Computed values

At the MACE-MPA-0 (machine-learned potential) level, tetragonal Pt3 Re1 Sc2 Si4 in #115 shows a lowest optical phonon at the zone centre (negative if imaginary) of 44.14 cm⁻¹.
At the PBEsol level, orthorhombic Mg3 Se2 Te1 in #71 (+2% biaxial strain in the (010) plane) shows a volume of 22.7 Å³ per atom.
At the optPBE-vdW level, monoclinic C₆H₄BrNO in #4 (at 3 GPa) shows a volume of 10.3 Å³ per atom. Measurements on C6H4BrNO (P21) at ambient pressure find a volume of 11.84 Å³/atom (100 K, diffraction).
According to EAM (force field), orthorhombic Fe2 Ni4 Pd1 Pt1 in #25 (remark: without LO-TO splitting) has a highest zone-center phonon frequency of 287 cm⁻¹.
At the PET-OMat-S (machine-learned potential) level, monoclinic gadolinium dicarbide in #12 shows a bulk modulus of 79 GPa.
According to LDA, trigonal Ba3 Fe2 Nb1 S9 in #164 has a density of states within about 0.4 eV of the Fermi level of 0.677 states/eV per atom, a spin polarisation near the Fermi level of -37.02 % and a largest spin moment on one atom of 2.748 μB.
According to r2SCAN, trigonal Al2 Ni3 Pd1 Ti2 in #156 (+2% uniaxial strain along [1-100]) has a mean transverse strain of -0.586 %.
At the MACE-MPA-0 (machine-learned potential) level, tetragonal Ca2 Lu2 O5 in #123 (remark: doubtful: the cell is unstable against strain in DFT) shows an elastic constant C11 of 129.3 GPa, an elastic constant C12 of 176.0 GPa, an elastic constant C13 of 56.26 GPa, an elastic constant C33 of 127.6 GPa and an elastic constant C44 of 3.92 GPa.
At the MACE-MPA-0+D3(BJ) (machine-learned potential) level, orthorhombic silicon(IV) selenide (+3% biaxial strain in the (001) plane) shows a lowest optical phonon at the zone centre (negative if imaginary) of 39.35 cm⁻¹.
According to PBEsol, Pd2AuSn in Pmmm (on the lattice of Pd2CuSn) has a density of states within about 0.4 eV of the Fermi level of 0.466 states/eV per atom.
At the PBEsol level, CoCu in C2 shows a volume of 10.9 Å³ per atom.
According to r2SCAN, orthorhombic Al1 Fe1 Mn14 in #38 has a theoretical band gap of 0.00 eV.
According to MACE-MPA-0 (machine-learned potential), rhombohedral Bi1 F6 Mo1 in #148 has a shear modulus (Hill average) of 13.96 GPa, a Young's modulus (Hill average) of 30.06 GPa, an elastic constant C11 of 22.69 GPa, an elastic constant C12 of -5.82 GPa, an elastic constant C13 of 13.77 GPa and an elastic constant C33 of 55.15 GPa.
At the r2SCAN level, monoclinic Ba2 Mg4 Ni1 Pt1 in #6 shows a formation energy of -0.33 eV per atom.
At the HISS level, orthorhombic Cu1 Pt1 Rh1 Ti1 in #47 shows a volume of 13.6 Å³ per atom.
According to PBEsol, rhombohedral Mg2 S5 Se2 Zn5 in #160 has a mean electron effective mass of 0.16 electron masses.